Simulation summary

rhombohedral Al₂CuCo (space group R3m, No. 160); PET-OMat-S (machine-learned potential) (remark: without LO-TO splitting); highest-frequency Γ mode without LO–TO splitting: 359 cm⁻¹
NaAuRe2O8 (space group I-4); GGA-PBEsol (remark: without LO-TO splitting); highest-frequency Γ mode without LO–TO splitting: 946 cm⁻¹
YInGa2O6 (space group P-3m1); GGA-PBEsol (remark: without LO-TO splitting); highest-frequency Γ mode without LO–TO splitting: 677 cm⁻¹
trigonal ordered Sn₀.₂Si₀.₈C (space group P3m1, No. 156), +1.5% biaxial strain in the (11-20) plane, other dimensions held; GGA-PBE (remark: without LO-TO splitting); highest-frequency Γ mode without LO–TO splitting: 868 cm⁻¹
hexagonal InSbS₂ (space group P6̄m2, No. 187); GGA-PBE (remark: without LO-TO splitting); highest-frequency Γ mode without LO–TO splitting: 276 cm⁻¹
trigonal ordered GaAs₀.₈₇₅P₀.₁₂₅ (space group P3m1, No. 156); PET-MAD-S 1.6+D3(BJ) (machine-learned potential) (remark: without LO-TO splitting); highest-frequency Γ mode without LO–TO splitting: 361 cm⁻¹
dhcp Al, +3% biaxial strain in the (0001) plane; r²SCAN (remark: without LO-TO splitting); highest-frequency Γ mode without LO–TO splitting: 355 cm⁻¹
rhombohedral LiNO₃ (space group R3̄c, No. 167); GGA-PBE (remark: without LO-TO splitting); highest-frequency Γ mode without LO–TO splitting: 1334 cm⁻¹ [experiment: highest zone-centre phonon 1385 cm⁻¹ (single crystal, polarized Raman spectroscopy)]
rhombohedral GeSi₆C₇ (space group R3m, No. 160); PET-OMAD-S (machine-learned potential) (remark: without LO-TO splitting); highest-frequency Γ mode without LO–TO splitting: 891 cm⁻¹
tetragonal TiSrO₃ (space group P4mm, No. 99); GGA-PBE (remark: without LO-TO splitting); highest-frequency Γ mode without LO–TO splitting: 543 cm⁻¹ [experiment: TiSrO3 (cubic perovskite, Pm-3m): highest zone-centre phonon 546.1 cm⁻¹ (single crystal, 300 K, FTIR reflectivity)]
Cd₂AsBr, nanosheet; LDA (remark: doubtful: the k-mesh, or the interpolation on it, may be too coarse; without LO-TO splitting); highest-frequency Γ mode without LO–TO splitting: 209 cm⁻¹
cubic GaCuC (space group F4̄3m, No. 216); PET-OMAD-S (machine-learned potential) (remark: without LO-TO splitting); highest-frequency Γ mode without LO–TO splitting: 271 cm⁻¹
trigonal ordered Ga₀.₅Al₀.₅N (space group P3m1, No. 156); LDA (remark: without LO-TO splitting); highest-frequency Γ mode without LO–TO splitting: 716 cm⁻¹
beta-AlNi; GGA-PBE (remark: without LO-TO splitting); highest-frequency Γ mode without LO–TO splitting: 293 cm⁻¹
trigonal ordered ZnSe₀.₅Te₀.₅ (space group P3m1, No. 156); r²SCAN (remark: without LO-TO splitting); highest-frequency Γ mode without LO–TO splitting: 209 cm⁻¹
HfSn2GeO8 (space group P2/m); MACE-MPA-0+D3(BJ) (machine-learned potential) (remark: without LO-TO splitting); highest-frequency Γ mode without LO–TO splitting: 752 cm⁻¹
rhombohedral ordered Sc₀.₅Al₀.₅N (space group R3̄m, No. 166), +1% uniaxial strain along [11-20]; r²SCAN (remark: without LO-TO splitting); highest-frequency Γ mode without LO–TO splitting: 698 cm⁻¹
CuBiO2 (space group P3m1); PBE+D3 (remark: without LO-TO splitting); highest-frequency Γ mode without LO–TO splitting: 384 cm⁻¹
La2TiFeO6 (space group Fm-3m); PET-OMat-S (machine-learned potential) (remark: without LO-TO splitting); highest-frequency Γ mode without LO–TO splitting: 749 cm⁻¹
hexagonal ordered AlSe₀.₅S₀.₅ (space group P6̄m2, No. 187); PBE+D3(BJ) (remark: without LO-TO splitting); highest-frequency Γ mode without LO–TO splitting: 484 cm⁻¹
trigonal ZnCdMgO₃ (space group P3m1, No. 156), +1.5% uniaxial strain along [0001]; PET-OMAD-S (machine-learned potential) (remark: without LO-TO splitting); highest-frequency Γ mode without LO–TO splitting: 576 cm⁻¹
trigonal AgLi₂HF₂ (space group P3̄m1, No. 164); SevenNet-l3i5 (machine-learned potential) (remark: without LO-TO splitting); highest-frequency Γ mode without LO–TO splitting: 1025 cm⁻¹
ordered GaSe₀.₅S₀.₅, nanosheet, -1% biaxial strain in its plane; GGA-PBEsol (remark: without LO-TO splitting); highest-frequency Γ mode without LO–TO splitting: 354 cm⁻¹
orthorhombic ZnCd₂Te₃ (space group Imm2, No. 44), +0.75% uniaxial strain along [001]; bond-order (force field) (remark: without LO-TO splitting); highest-frequency Γ mode without LO–TO splitting: 232 cm⁻¹